Calculated properties

## manganese nickel silicide (Mn<sub>3</sub>NiSi<sub>2</sub>) in Pmc2<sub>1</sub>
DFT-PBE results
cell length a: 3.768 Å
b: 7.367 Å
c: 4.991 Å

## tetragonal strontium nickel molybdate
DFT-PBEsol results
volume: 11.9 Å³/atom
expt.: volume = 12.16 Å³/atom (diffraction)

## PtZr in Pm-3m
revPBE results
density of electronic states g(E) within roughly 0.2 eV on either side of the Fermi level: 1.058 states/eV per atom
mean carrier speed at the Fermi energy: 5.332 10⁵ m/s

## gallium aluminum oxide (GaAlO<sub>3</sub>) in R3c
GW (G0W0 from PBE) results
theoretical E<sub>g</sub>: 6.16 eV
expt.: GaAlO3 (alloy, R-3c): band gap = 6.45 eV (film, XPS energy-loss onset)